Computed values

| formula | symmetry | system | functional | remark | mean atomic volume [Å3/atom] | measured |
|---|---|---|---|---|---|---|
| rock salt GaTe | - | - | r2SCAN+SOC | - | 25.3 | GaTe (C2/m): volume = 29.94 Å³/atom (diffraction) |
| MgSi | #11 | - | DFT (PBEsol) | - | 18.9 | - |
| InAl<sub>2</sub>As<sub>2</sub>Bi | #6 | - | SevenNet-0+D3(BJ) (machine-learned potential) | - | 26.8 | - |
| La<sub>4</sub>CuIn<sub>3</sub> | #25 | uniaxial [010] strain of +0.5% | r2SCAN+D3(BJ) | - | 30.5 | - |
| Cu3Au-type Ni<sub>3</sub>Sn | - | - | DFT (PBEsol) | - | 12.4 | volume = 13.03 Å³/atom (diffraction) |
| t-ZrO<sub>2</sub> | - | under biaxial strain of -1% in the (100) plane | DFT (PBEsol) | - | 11.0 | unstrained ZrO2 (P42/nmc): volume = 11.16 Å³/atom (diffraction) |
| Ga<sub>2</sub>Se<sub>2</sub>S<sub>3</sub> | #12 | - | DFT-LDA | - | 21.2 | - |
| TiS<sub>3</sub> | #63 | under biaxial strain of -1.5% in the (010) plane | GFN1-xTB (tight binding) | doubtful: it relaxed to a cell whose proportions differ from the given one's by over 8% | 15.8 | unstrained TiS3 (P21/m): volume = 18.12 Å³/atom (293 K, diffraction) |
| MoRu<sub>2</sub>RhAl<sub>2</sub> | #99 | - | DFT (r2SCAN) | - | 13.7 | - |
| Lu<sub>2</sub>PdAg | #123 | - | DFT (PBEsol) | - | 20.5 | - |
| Ta<sub>2</sub>TiSi<sub>3</sub>C<sub>6</sub> | #156 | - | DFT (r2SCAN) | - | 12.1 | - |
| Ga<sub>3</sub>BN<sub>2</sub>P<sub>2</sub> | #156 | - | hybrid DFT (HSE06) | - | 13.6 | - |
| CdHg<sub>3</sub>STe<sub>3</sub> | #160 | - | DFT (r2SCAN) | - | 32.9 | - |
| TaVCu6Zn4 | I4/mmm | at 10 GPa | hybrid DFT (HSE06) | doubtful: it relaxed to a cell whose proportions differ from the given one's by over 8% | 12.4 | - |
| AuPdAgIn | #47 | - | rMS-RPBEl | - | 17.3 | - |
| α-quartz GeO2 | P3121 | -3% biaxial strain in the (0001) plane | rigid-ion Morse (force field) | - | 15.6 | unstrained GeO2 (P3221): volume = 13.53 Å³/atom (diffraction) |
| FeN4 | P-1 | - | DFT (r2SCAN) | - | 7.4 | - |
| TaWMo<sub>4</sub> | #65 | - | EAM (force field) | - | 16.0 | - |
| RbKAuAs | #11 | - | DFT (PBEsol) | - | 30.2 | - |
| BaPt<sub>2</sub>In<sub>2</sub> | #139 | - | HSE12 | - | 24.3 | - |
| AgAlTe<sub>2</sub> | #31 | under biaxial strain of +1.6% in the (100) plane | r2SCAN+SOC | - | 31.6 | unstrained AgAlTe2 (I-42d): volume = 29.31 Å³/atom (diffraction) |
| Sr<sub>2</sub>NiCuSb<sub>2</sub> | #187 | under biaxial strain of +1.2% in the (0001) plane | DFT (r2SCAN) | - | 26.1 | - |
| In<sub>2</sub>Ga<sub>2</sub>As<sub>3</sub>Sb | #160 | - | DFT (PBEsol) | - | 26.9 | - |
| Zr2VB4 | Immm | - | TM | - | 10.9 | - |